First-principles data

PbLuBi3Si3O13 (P63) by r2SCAN => formation energy per atom -2.4 eV/atom
Rb2Ce2S5 (Cmce) by r2SCAN+rVV10 => formation energy per atom -1.9 eV/atom
MoTe (P63/m) by r2SCAN+rVV10 => formation energy per atom -0.2 eV/atom
orthorhombic rhenium dioxide by LDA => formation energy per atom -1.9 eV/atom [expt.: formation enthalpy -449 kJ/mol (orthorhombic, 298 K)]
Sc6C2O2N (P-3m1) by r2SCAN => formation energy per atom -1.9 eV/atom
Ta3Mo4Re2Fe (P4/mmm) by r2SCAN => formation energy per atom -0.1 eV/atom
nickel dioxide (C2/m) by r2SCAN => formation energy per atom -0.8 eV/atom
lanthanum oxide (Cmc21) by HSE06 => formation energy per atom -3.5 eV/atom [expt.: La2O3 (A-type (hexagonal), P-3m1): formation enthalpy -3.717 eV/atom (298.15 K, combustion calorimetry)]
Fe2Zn (Immm) by r2SCAN => formation energy per atom 0.0 eV/atom
Al2WSiON4 (P3m1) by r2SCAN+rVV10 => formation energy per atom -1.6 eV/atom
Ca2Al3Zr14N19 (P3m1) by r2SCAN => formation energy per atom -1.8 eV/atom
KSb (Pnma) by r2SCAN => formation energy per atom -0.5 eV/atom [expt.: KSb (P21/c): formation enthalpy -82.42 kJ/mol (298.15 K, National Bureau of Standards selected value)]
MgHf2CoNi2Sb3 (P3m1) by r2SCAN => formation energy per atom -0.7 eV/atom
Ti2O2N (Pmmn) by r2SCAN => formation energy per atom -2.7 eV/atom
CsTa2RuTe2Se (P21/m) by vdW-DF3-opt2 => formation energy per atom -0.6 eV/atom
YAgTe2 (P3m1) by HSE06 => formation energy per atom -1.1 eV/atom
Ba2LaAuO4(O2) (Pc) by r2SCAN => formation energy per atom -2.2 eV/atom
Na2TaN2 (P-3m1) by PBEsol => formation energy per atom -0.7 eV/atom
Pr6OsTe2 (P-62m) by r2SCAN+rVV10 => formation energy per atom -0.8 eV/atom
BaSr6PbBe4Ti7O26 (Cm) by r2SCAN => formation energy per atom -3.2 eV/atom
Ga2As2H2ICl (R3m) by HSE06+D3 => formation energy per atom -0.4 eV/atom
Na3MgFe2(PO4)3 (C2/c) by r2SCAN+U => formation energy per atom -2.4 eV/atom
Nb5C4N (P-6m2) by r2SCAN => formation energy per atom -0.8 eV/atom
strontium zinc oxide (Pnma) by r2SCAN => formation energy per atom -2.3 eV/atom